First-principles data

| compound | space group | case | functional | remark | result | lab value |
|---|---|---|---|---|---|---|
| Hg2STe | P3m1 | +2% biaxial strain in the (0001) plane, other dimensions held | r²SCANh | doubtful: the k-mesh, or the interpolation on it, may be too coarse | calculated Eg (direct) 0.269 eV | - |
| monoclinic V₃CuCs₂F₁₂ | C2/m, No. 12 | - | r²SCAN | - | largest on-site spin moment 2.060 μB | - |
| anatase-type zirconium oxide | - | ε = +1% along [001], all other strain components zero | GGA-PBE | - | calculated Eg (direct) 4.014 eV | unstrained ZrO2 (monoclinic, P21/c): smallest direct gap 5.3 eV (electron energy loss spectroscopy) |
| rhombohedral BiGaFe₃ | R3̄m, No. 166 | (0001)-plane biaxial strain: +0.8% | GGA-PBE | - | εzz (z normal to the (0001) plane) -0.457 % | - |